Compound & Space group & Case & Method & Result & experiment \\
\hline
orthorhombic H1 La1 Ni1 Sn1 & Pnma & - & r2SCAN+rVV10 & average volume per atom 17.3 A^3/atom & - \\
hexagonal C1 Ga1 Zr2 & P6_3/mmc & - & r2SCAN+rVV10 & magnetic moment per atom 0.00 μ_B/atom & - \\
ZnTe grown at 1000 °C with anion share 0.9, incorporating 10% CdTe and 10^19.3 lithium atoms per cm³ & - & - & HSE (33% exact exchange) with PBEsol spin-orbit shift & acceptor level E_A 0.0452 eV & - \\
rhombohedral C4 Ga2 Ta2 Ti3 & R-3m & compare: mixture & LDA & LDA equilibrium volume 12.13 A^3/atom; formation energy in the local density approximation -0.770 eV per atom & - \\
trigonal Gd1 La3 O6 & P3m1 & - & r²SCAN & average volume per atom 15.9 A^3/atom & - \\
Si: the Si(001) surface with 1 B, 1 P and 1 H added, and 1 Si removed, structure 0d777a & - & - & our DFT code (PBEsol) & relative energy (starting structure = 0) -1.06 eV & - \\
monoclinic CuCr2O7 (copper(II) dichromate) & C2 & element: Cu & PBEsol+U+V & average Hubbard interaction ⟨U⟩ by the linear-response (LR) method 10.37 eV; average metal–ligand intersite Hubbard V from linear response 1.48 eV; fraction of d character at the top of the valence band in PBEsol+U+V 3 % & - \\
LiClO3 & R-3 & - & optB86b-vdW & mass density 2.56 g/cm3 & LiClO3 (phase not stated): density = 2.631 g/cm³ (293 K) \\
cubic F6 K2 Li1 Y1 & Fm-3m & - & r²SCAN & mass density 3.25 g/cm3; E_hull (compound itself excluded from the hull) 56 meV/atom; cohesive energy E_c 4.86 eV per atom & - \\
rhombohedral NaYO2 (sodium yttrium oxide) & R-3m & - & r²SCAN & average volume per atom 13.8 A^3/atom & NaYO2 (C2/c): volume = 13.62 Å³/atom (diffraction) \\
Hf4Hg2CN2 & P-3m1 & (0001) surface & r2SCAN+rVV10 & surface energy σ 1.11 J/m² & - \\
trigonal Pb(IO3)2 (lead(II) iodate) & P-3 & - & HSE06 & computed minimum vertical gap between the valence and conduction bands 4.65 eV & - \\
1100 °C-grown Si with 10^16.5/cm³ Ga doping & - & - & VASP (PBEsol with hybrid band edges) & common logarithm of the number of holes per cubic centimeter 16.49; log₁₀(compensating charge density/cm⁻³) 12.23 & - \\
antiperovskite Ba3SnO & Pm-3m & (211) surface & r2SCAN+rVV10 & work function φ 2.16 eV & - \\
tetragonal Ge2 K1 Pd1 Pt1(001) surface & I4mm & - & r2SCAN+rVV10 & surface energy σ 0.71 J/m² & - \\
hexagonal Ca1 P3 Ru6 Si1 & P-6m2 & - & r²SCAN & magnetic moment per atom 0.00 μ_B/atom & - \\
rhenium (10-12) twin boundary decorated with tungsten & - & - & GGA-PBE & work of separation 6.13 J/m²; Rice–Wang embrittling potency 0.043 eV per solute; energy of segregation of the least tightly bound solute -0.308 eV; GB expansion δz 0.471 Å & - \\
Ca2AsCl & R-3m & - & r2SCAN+rVV10 & magnetic moment per atom 0.00 μ_B/atom & - \\
tetragonal LiHS (lithium hydrogen sulfide) & P4/nmm & - & r2SCAN+rVV10 & average volume per atom 16.1 A^3/atom & LiHS (Ama2): volume = 15.90 Å³/atom (diffraction) \\
hexagonal Li1 P3 W2(0001) surface & P6_3/mmc & another termination & GGA-PBE & surface energy σ 1.06 J/m² & - \\
NpSbO & P4/nmm & face: (0 0 1) & PET-OMat, on slabs that it relaxed and DFT didn't & mean surface energy γ of the equilibrium morphology, with slab geometries optimised by an ML potential alone 0.49 J/m²; Wulff area fraction of the predominant crystal form, from slabs optimized solely with a machine-learned interatomic potential 31 %; flatness of the Wulff polyhedron from surface slabs optimised solely by an ML potential 1; elongation of the equilibrium crystal habit, based on surface slabs optimised with a machine-learned potential alone 1.15; Wulff shape sphericity from slabs relaxed only with a machine-learned potential 0.92; fraction of the equilibrium crystal shape covered by {001} facets, from slabs relaxed only with a machine-learned potential 2 % & - \\
orthorhombic Ce2 N3 Re1(110) surface & Immm & - & r2SCAN+rVV10 & surface energy σ 1.89 J/m² & - \\
orthorhombic CdCl2 (cadmium(II) chloride) & Pnnm & - & r2SCAN+D4 & computed band gap 3.39 eV & CdCl2 (R-3m): band gap = 6.4 eV (single crystal, near-normal-incidence reflectance) \\
rhombohedral Ba1 Na4 O3 & R-3 & compare: mixture & PBE against the same mixture & ΔE_PBE vs. competing-phase mixture 49 meV/atom & - \\